Simulation summary

compound  symmetry  case  functional  result  expt.
trigonal Sc3GaAs4  P3m1  in the In3GaAs4 lattice  PBEsol  elastic stiffness coefficient c33 67.91 GPa; elastic stiffness coefficient c44 7.26 GPa; polycrystalline Poisson's ratio ν (Hill average) 0.424; isotropic aggregate V_P 4.178 km s⁻¹; transverse acoustic velocity v_T in polycrystalline form 1.521 km s⁻¹; Debye temperature from elastic constants 171.8 K  -
rhombohedral BaHgO2  R-3m  -  PBE  elastic stiffness coefficient c33 132.6 GPa; elastic stiffness coefficient c44 1.60 GPa  -
KMgAs  P4/nmm  -  PBEsol  elastic stiffness coefficient c33 43.64 GPa; elastic stiffness coefficient c44 14.08 GPa; polycrystalline Poisson's ratio ν (Hill average) 0.229; isotropic aggregate V_P 4.353 km s⁻¹; transverse acoustic velocity v_T in polycrystalline form 2.582 km s⁻¹; Debye temperature from elastic constants 286.2 K  -
CdS  P63mc  on the lattice of CdSe  PBE  elastic stiffness coefficient c33 56.47 GPa; elastic stiffness coefficient c44 16.21 GPa; polycrystalline Poisson's ratio ν (Hill average) 0.230; isotropic aggregate V_P 3.573 km s⁻¹; transverse acoustic velocity v_T in polycrystalline form 2.117 km s⁻¹; Debye temperature from elastic constants 225.1 K  unstrained CdS (P63mc): C33 = 93.6 GPa, longitudinal speed of sound = 4.5 km/s (300 K); unstrained CdS (hexagonal, P63mc): Poisson's ratio = 0.38 (polycrystal, 293 K); unstrained CdS (hexagonal, class 6mm, P63mc): transverse speed of sound = 1800 m/s, or 1.8 km/s (piezoelectrically stiffened shear mode v4D); unstrained CdS (wurtzite, P63mc): C44 = 15.04 GPa, Debye temperature = 219 K (0 K)
rhombohedral HfSSe  R3m  -  rev-vdW-DF2  elastic stiffness coefficient c33 34.85 GPa; elastic stiffness coefficient c44 6.30 GPa; polycrystalline Poisson's ratio ν (Hill average) 0.282  -
tetragonal PbTiO3  P4mm  -  PBE  elastic stiffness coefficient c33 45.29 GPa; elastic stiffness coefficient c44 34.12 GPa; polycrystalline Poisson's ratio ν (Hill average) 0.251; isotropic aggregate V_P 4.010 km s⁻¹; transverse acoustic velocity v_T in polycrystalline form 2.314 km s⁻¹; Debye temperature from elastic constants 316.9 K  C33 = 105 GPa (single crystal, Brillouin scattering), C44 = 65.1 GPa (Brillouin scattering), Poisson's ratio = 0.2 (perovskite, ceramic, approximate), Debye temperature = 337 K (polycrystal, calorimetric, specific heat)
trigonal LiAlS2  P3m1  -  PBE  elastic stiffness coefficient c33 53.80 GPa; elastic stiffness coefficient c44 12.55 GPa; polycrystalline Poisson's ratio ν (Hill average) 0.295; isotropic aggregate V_P 5.621 km s⁻¹; transverse acoustic velocity v_T in polycrystalline form 3.031 km s⁻¹; Debye temperature from elastic constants 369.9 K  -
trigonal Ba3ZrSn2O9  P-3m1  -  r2SCAN  elastic stiffness coefficient c33 292.0 GPa; elastic stiffness coefficient c44 101.5 GPa  -
trigonal Se  -  -  PBE+D3  elastic stiffness coefficient c33 87.08 GPa; elastic stiffness coefficient c44 26.29 GPa; polycrystalline Poisson's ratio ν (Hill average) 0.214  C33 = 74.1 GPa (hexagonal, single crystal, 300 K), C44 = 14.9 GPa (hexagonal, single crystal, 300 K), Poisson's ratio = 0.27 (from measured elastic constants, ultrasonic)
tetragonal WReO6  P4/mmm  -  PBE  elastic stiffness coefficient c33 616.8 GPa; elastic stiffness coefficient c44 67.99 GPa  -
trigonal InGaAlP3  P3m1  -  r2SCAN  elastic stiffness coefficient c33 163.6 GPa; elastic stiffness coefficient c44 39.47 GPa; polycrystalline Poisson's ratio ν (Hill average) 0.266; empirically estimated Vickers hardness 6.826 GPa; isotropic aggregate V_P 6.113 km s⁻¹; transverse acoustic velocity v_T in polycrystalline form 3.451 km s⁻¹  -
trigonal GaAlPSb  P3m1  -  r2SCAN  elastic stiffness coefficient c33 154.5 GPa; elastic stiffness coefficient c44 32.88 GPa; polycrystalline Poisson's ratio ν (Hill average) 0.247; empirically estimated Vickers hardness 6.306 GPa; isotropic aggregate V_P 5.417 km s⁻¹; transverse acoustic velocity v_T in polycrystalline form 3.139 km s⁻¹  -
tetragonal Cd2PbP2  P-4m2  -  PBE  elastic stiffness coefficient c33 101.4 GPa; elastic stiffness coefficient c44 6.32 GPa  -
tetragonal CSi7  I-42m  -  r2SCAN  elastic stiffness coefficient c33 202.0 GPa; elastic stiffness coefficient c44 102.6 GPa; polycrystalline Poisson's ratio ν (Hill average) 0.208; empirically estimated Vickers hardness 12.85 GPa; isotropic aggregate V_P 9.554 km s⁻¹; transverse acoustic velocity v_T in polycrystalline form 5.802 km s⁻¹  -
C40 CrSi2  P6222  -  PBE  elastic stiffness coefficient c33 407.1 GPa; elastic stiffness coefficient c44 154.8 GPa; polycrystalline Poisson's ratio ν (Hill average) 0.182; isotropic aggregate V_P 8.946 km s⁻¹; transverse acoustic velocity v_T in polycrystalline form 5.577 km s⁻¹; Debye temperature from elastic constants 802.6 K  C33 = 385.2 GPa (single crystal), C44 = 149.1 GPa (single crystal), Poisson's ratio = 0.16 (single crystal), Debye temperature = 793 K (single crystal, from elastic constants, from the single-crystal elastic constants of Nakamura)
In4TeSe2S  P3m1  -  PBE+D3(BJ)  elastic stiffness coefficient c33 36.41 GPa; elastic stiffness coefficient c44 9.05 GPa; polycrystalline Poisson's ratio ν (Hill average) 0.274  -
Hf3Sn3N8  P-6  -  r2SCAN  elastic stiffness coefficient c33 265.5 GPa; elastic stiffness coefficient c44 33.61 GPa  -
hexagonal Mg4PCl5  P-62m  -  PBE  elastic stiffness coefficient c33 82.37 GPa; elastic stiffness coefficient c44 17.49 GPa; polycrystalline Poisson's ratio ν (Hill average) 0.335; isotropic aggregate V_P 4.965 km s⁻¹; transverse acoustic velocity v_T in polycrystalline form 2.475 km s⁻¹; Debye temperature from elastic constants 282.4 K  -
tetragonal IrNiSi4  P4/mmm  -  PBEsol  elastic stiffness coefficient c33 244.0 GPa; elastic stiffness coefficient c44 74.73 GPa; polycrystalline Poisson's ratio ν (Hill average) 0.369; isotropic aggregate V_P 5.937 km s⁻¹; transverse acoustic velocity v_T in polycrystalline form 2.706 km s⁻¹; Debye temperature from elastic constants 375.8 K  -
hexagonal close-packed Pd  -  -  r2SCAN  elastic stiffness coefficient c33 272.0 GPa; elastic stiffness coefficient c44 24.76 GPa; polycrystalline Poisson's ratio ν (Hill average) 0.424; isotropic aggregate V_P 4.364 km s⁻¹; transverse acoustic velocity v_T in polycrystalline form 1.588 km s⁻¹; Debye temperature from elastic constants 217.5 K  Pd (Fm-3m): longitudinal speed of sound = 4.68 km/s; Pd (cubic, Fm-3m): transverse speed of sound = 2.005 km/s (0 K); Pd (fcc, Fm-3m): Poisson's ratio = 0.39 (298 K, annealed); Pd (phase not stated): Debye temperature = 275 K (calorimetric, at T about half the Debye temperature)
Sc3GaN4  P4/mmm  -  PBE  elastic stiffness coefficient c33 345.3 GPa; elastic stiffness coefficient c44 153.4 GPa; polycrystalline Poisson's ratio ν (Hill average) 0.211; isotropic aggregate V_P 8.884 km s⁻¹; transverse acoustic velocity v_T in polycrystalline form 5.376 km s⁻¹; Debye temperature from elastic constants 791.0 K  -
YInO3  R32  -  PBE  elastic stiffness coefficient c33 185.6 GPa; elastic stiffness coefficient c44 56.13 GPa; polycrystalline Poisson's ratio ν (Hill average) 0.324; isotropic aggregate V_P 6.081 km s⁻¹; transverse acoustic velocity v_T in polycrystalline form 3.103 km s⁻¹; Debye temperature from elastic constants 428.6 K  -
tetragonal K2Na2PBr  P4mm  -  PBE  elastic stiffness coefficient c33 20.51 GPa; elastic stiffness coefficient c44 6.14 GPa; polycrystalline Poisson's ratio ν (Hill average) 0.289; isotropic aggregate V_P 3.479 km s⁻¹; transverse acoustic velocity v_T in polycrystalline form 1.896 km s⁻¹; Debye temperature from elastic constants 199.0 K  -
2H-WSe2  -  -  rev-vdW-DF2  elastic stiffness coefficient c33 50.02 GPa; elastic stiffness coefficient c44 17.18 GPa; polycrystalline Poisson's ratio ν (Hill average) 0.201  WSe2 (2H, P63/mmc): C33 = 52.1 GPa (few layers, 300 K, Raman spectroscopy with linear chain analysis), C44 = 18.6 GPa (few layers, 300 K, Raman spectroscopy with linear chain analysis)
trigonal SnZrS2Se2  P3m1  -  PBE+D3(BJ)  elastic stiffness coefficient c33 37.57 GPa; elastic stiffness coefficient c44 8.84 GPa; polycrystalline Poisson's ratio ν (Hill average) 0.247  -
KPb2PCl2  P-6m2  -  PBEsol  elastic stiffness coefficient c33 67.53 GPa; elastic stiffness coefficient c44 19.39 GPa  -
rhombohedral ordered MgS0.5Se0.5  R-3m  -  PBEsol  elastic stiffness coefficient c33 135.8 GPa; elastic stiffness coefficient c44 49.80 GPa; polycrystalline Poisson's ratio ν (Hill average) 0.221; isotropic aggregate V_P 6.229 km s⁻¹; transverse acoustic velocity v_T in polycrystalline form 3.727 km s⁻¹; Debye temperature from elastic constants 462.1 K  -
tetragonal Be3CaO4  I-42m  -  PBE  elastic stiffness coefficient c33 132.5 GPa; elastic stiffness coefficient c44 84.51 GPa; polycrystalline Poisson's ratio ν (Hill average) 0.328; isotropic aggregate V_P 8.519 km s⁻¹; transverse acoustic velocity v_T in polycrystalline form 4.310 km s⁻¹; Debye temperature from elastic constants 693.3 K  -
1T-HfSe2  P-3m1  -  optB88-vdW  elastic stiffness coefficient c33 37.77 GPa; elastic stiffness coefficient c44 9.78 GPa  -
TiAs  P63/mmc  started as P63/mmc  LDA  elastic stiffness coefficient c33 229.9 GPa; elastic stiffness coefficient c44 136.8 GPa; polycrystalline Poisson's ratio ν (Hill average) 0.251; isotropic aggregate V_P 6.340 km s⁻¹; transverse acoustic velocity v_T in polycrystalline form 3.654 km s⁻¹; Debye temperature from elastic constants 475.8 K  -
MgPb  R-3m  on the lattice of InPb  PBE  elastic stiffness coefficient c33 23.37 GPa; elastic stiffness coefficient c44 3.50 GPa; polycrystalline Poisson's ratio ν (Hill average) 0.366; isotropic aggregate V_P 2.218 km s⁻¹; transverse acoustic velocity v_T in polycrystalline form 1.018 km s⁻¹; Debye temperature from elastic constants 110.0 K  -
tetragonal KLaSn2O6  P4/mmm  -  PBEsol+U  elastic stiffness coefficient c33 300.6 GPa; elastic stiffness coefficient c44 76.92 GPa; polycrystalline Poisson's ratio ν (Hill average) 0.264; isotropic aggregate V_P 6.573 km s⁻¹; transverse acoustic velocity v_T in polycrystalline form 3.720 km s⁻¹; Debye temperature from elastic constants 519.0 K  -